Simulation summary

[PBE+D3(BJ)] Ba2AuSbS4 in Pmmm, No. 47, at 1.5 GPa (remark: doubtful): electronic DOS in a window of about ±0.2 eV centered on the Fermi energy = 0.308 states/eV per atom
[WC] Ni3Sn2Bi2 in C2/m, +3% biaxial strain in the (001) plane: electronic DOS in a window of about ±0.2 eV centered on the Fermi energy = 0.523 states/eV per atom, E_strained − E_unstrained = 13.90 meV atom⁻¹, mean in-plane stress (negative in compression) = 3.654 GPa
[MACE-MPA-0 (machine-learned potential)] TiHf2C2N in I4mm, -3% uniaxial strain along [110]: mean atomic volume = 11.3 A^3/atom
[HSE06@PBE] Ga2TeSe in P-3m1, No. 164: calculated minimum direct band gap = 1.014 eV [observed: GaTe0.5Se0.5 (alloy, monoclinic, C2/m): band gap 1.8 eV (nanostructure, photoluminescence)]
[GW (G₀W₀@PBE)] LaYO3 (lanthanum yttrium oxide) in P3m1, No. 156, +4.5% biaxial strain in the (10-10) plane: calculated bandgap energy = 5.68 eV
[r2SCAN meta-GGA] VMoGe2Si2 in F222, No. 22: calculated bandgap energy = 0.00 eV
[HSE06 hybrid DFT] alpha-quartz silica in P3121, No. 152, -3% biaxial strain in the (0001) plane: calculated bandgap energy = 7.85 eV [observed: unstrained SiO2 (quartz, P3121): band gap 9.0 eV (approximate)]
[MACE-MPA-0 (machine-learned potential)] Mg6CdZnO8 in C2/m, No. 12: Voigt–Reuss–Hill shear modulus = 82.89 GPa, isotropic Young's modulus in the Voigt–Reuss–Hill (VRH) scheme = 209.3 GPa, Hill-averaged Poisson ratio = 0.263, polycrystalline P-wave velocity = 7.490 km/s, S-wave velocity of the polycrystalline material = 4.250 km/s, elastic Debye temperature θD = 648.4 K
[PBE+D3(BJ)] příbramite (CuSbSe2) in Pnma, -3% biaxial strain in the (010) plane: calculated bandgap energy = 0.35 eV [observed: unstrained CuSbSe2 (Pnma): optical gap 1.05 eV]
[DFT-LDA] full-Heusler Co2MnSi: crystallographic density Dx = 7.964 g/cc, average nearest-neighbor distance = 2.387 Å, cell parameter a = 5.513 Å, average distance from the Mn site to its 8 nearest neighbors = 2.387 Å [observed: a = 5.656 Å (L21 full Heusler)]
[r2SCAN+D3(BJ)] CsAuF2 in R-3m, No. 166: CBM effective mass = 0.54 m0
[PET-MAD-S 1.6 (machine-learned potential)] θ-tantalum nitride in P-6m2, No. 187 (remark: without LO-TO splitting): ω_max(Γ) = 504 cm⁻¹
[PET-OMat-S (machine-learned potential)] Mn2Co4SiSb in R-3m, No. 166: Voigt–Reuss–Hill shear modulus = 78.12 GPa, isotropic Young's modulus in the Voigt–Reuss–Hill (VRH) scheme = 204.5 GPa, stiffness matrix element C11 = 311.1 GPa, stiffness matrix element C12 = 121.5 GPa, stiffness matrix element C13 = 103.6 GPa, stiffness matrix element C33 = 322.2 GPa
[GGA-PBE] HgSnS2 in P4mm, No. 99: mean magnitude of the group velocity on the Fermi surface = 8.096 10⁵ m/s
[GGA-PBEsol] RbPb2I5 in I4/mcm, No. 140, +1.5% biaxial strain in the (110) plane: cell parameter a = 8.900 Å, c lattice constant = 15.68 Å, crystallographic density Dx = 6.068 g/cc, average nearest-neighbor distance = 3.242 Å, smallest first-neighbour distance of lead = 3.123 Å, longest Pb–neighbour distance in the first coordination sphere = 3.519 Å
[r2SCAN meta-GGA] W7Mo in C2/m, No. 12, -1.2% biaxial strain in the (001) plane: longest W–neighbour distance in the first coordination sphere = 2.768 Å, perpendicular strain ε⊥ along the (001) normal = 1.010 %
[GGA-PBEsol] LaCuOSe (lanthanum copper oxyselenide) in P4/nmm, No. 129, -1.5% biaxial strain in the (110) plane, other dimensions held: CBM effective mass = 0.54 m0
[revTPSS] FePdCo2 in P4/mmm, No. 123: electronic DOS in a window of about ±0.2 eV centered on the Fermi energy = 0.810 states/eV per atom, spin polarization around the Fermi energy = -66.31 %, highest spin moment of any atom = 2.812 Bohr magnetons
[GW (G₀W₀@PBEsol)] Ga2PAs in P3m1, +4.5% shear strain between [11-20] and [1-100]: calculated minimum direct band gap = 1.310 eV [observed: GaP0.5As0.5 (alloy, F-43m): smallest direct gap 2.04 eV (polycrystal, 1e+17 carriers per cm³, 300 K, electroreflectance)]
[GGA-PBEsol] Mg2IBr3, nanosheet (remark: doubtful): EA = 3.21 eV
[GGA-PBE] TiPtSi in Pnma: crystallographic density Dx = 10.01 g/cc, average nearest-neighbor distance = 2.485 Å, cell parameter a = 6.374 Å, lattice parameter b = 3.815 Å, c lattice constant = 7.398 Å, average distance from the Ti site to its 15 nearest neighbors = 2.964 Å [observed: a = 6.336, b = 3.802, c = 7.337 Å (powder XRD, on the paper's own axes)]
[DFT-LDA] WReS3Se in P3m1, No. 156: electronic DOS in a window of about ±0.4 eV centered on the Fermi energy = 0.448 states/eV per atom, highest spin moment of any atom = 0.000 Bohr magnetons
[SevenNet-0 (machine-learned potential)] Sn2HfSiO8 in Cmm2, No. 35: mean atomic volume = 11.4 A^3/atom
[GGA-PBEsol] ScGaInAlO6 in Cm, No. 8, +0.8% uniaxial strain along [010]: E_strained − E_unstrained = 0.520 meV atom⁻¹, uniaxial stress σ (positive in tension) = 1.917 GPa
[GGA-PBE] HoCoCd2Ga3 in P-4m2, No. 115: net magnetization = 0.53 μB per atom
[r2SCAN meta-GGA] Ti3MoN2 in Imm2, No. 44, -1% biaxial strain in the (001) plane: electronic DOS in a window of about ±0.2 eV centered on the Fermi energy = 0.634 states/eV per atom
[GGA-PBE] ZrPbS2Se2, nanosheet: electronic DOS in a window of about ±0.2 eV centered on the Fermi energy = 0.252 states/eV per atom
[GFN1-xTB (tight binding)] In6P5As in Pm: bulk modulus K = 65 GPa
[GGA-PBEsol] HfZr2TiSe8 in I-42m, No. 121: mean atomic volume = 23.0 A^3/atom
[PET-OMat-S (machine-learned potential)] W6PtAl in Pm-3, No. 200: mean atomic volume = 15.9 A^3/atom
[GGA-PBE] In3PAs2 in P3m1, +2% uniaxial strain along [0001] (remark: without LO-TO splitting): ω_max(Γ) = 284 cm⁻¹
[GGA-PBE] ilmenite-type zinc metasilicate (remark: doubtful: it includes the strain energy of another functional's geometry): formation energy per atom = -2.10 eV atom⁻¹ [observed: ZnSiO3 (phase not stated): formation enthalpy -1260 kJ/mol, or -2.612 eV/atom (298 K)]